First-principles data

crystal  space group  case  theory  remark  result  experimental value
InGaAlAs3  -  (11-20) film, about 8 Å thick (on the ordered crystal's own axes)  DFT (PBE)  -  ionization potential 4.97 eV  -
LaTiGe2  Cmcm  -  DFT (PBEsol)  -  lattice constant a 4.196 Å; lattice constant b 19.31 Å; lattice constant c 4.148 Å; density 6.562 g/cm³; mean distance to the nearest neighbour 2.710 Å; shortest distance between two atoms 2.485 Å  -
LiTlGe  P6_3mc  -  DFT (PBE)  -  density of states within about 0.2 eV of the Fermi level 0.173 states/eV per atom  -
α-caesium chloride(110) slab  -  5.6 Å thick film  hybrid DFT (HSE06)  -  electron affinity 0.98 eV  -
CuAu-ordered InGaSb2  P-4m2  neutral Sb-on-In antisite, 32-atom cell, from the pure elements  DFT (LDA)  doubtful: it includes the strain energy of another functional's geometry  defect formation energy 1.33 eV  -
Mg2ZnSi3N6(010) slab  Cm  4.6 Å thick film  DFT (PBE)  -  electron affinity 3.91 eV  -
2H-tantalum disulphide  P6_3/mmc  2D sheet, 1 ML  DFT (PBE)  -  work function 6.00 eV  TaS2 (P63/mmc): work function = 5.6 eV
Bi2Te3  R-3m  -  PBE+D3(BJ)  -  volume 33.4 Å³ per atom  volume = 33.95 Å³/atom (diffraction)
CuInSe2 (copper indium selenide)  R3m  I replacing Se (I_{Se}) (next to 1 Cu and 3 In), x_I = 12.5%  DFT (LDA)  -  density of states within about 0.4 eV of the Fermi level 0.242 states/eV per atom  -
In6P3SbAs2(10-10) slab  P31m  19.2 Å thick film  MACE-MPA-0+D3(BJ) (machine-learned potential)  -  surface energy 0.62 J/m²  -
Ta3Ge2Si4  C222  -  WC  doubtful: it includes the strain energy of another functional's geometry  energy of formation -0.45 eV per atom  -
w-BN  P63mc  (10-10) surface, 6.6 Å film  DFT (r2SCAN)  -  electron affinity 1.05 eV  BN (cubic, F-43m): electron affinity = -0.3 eV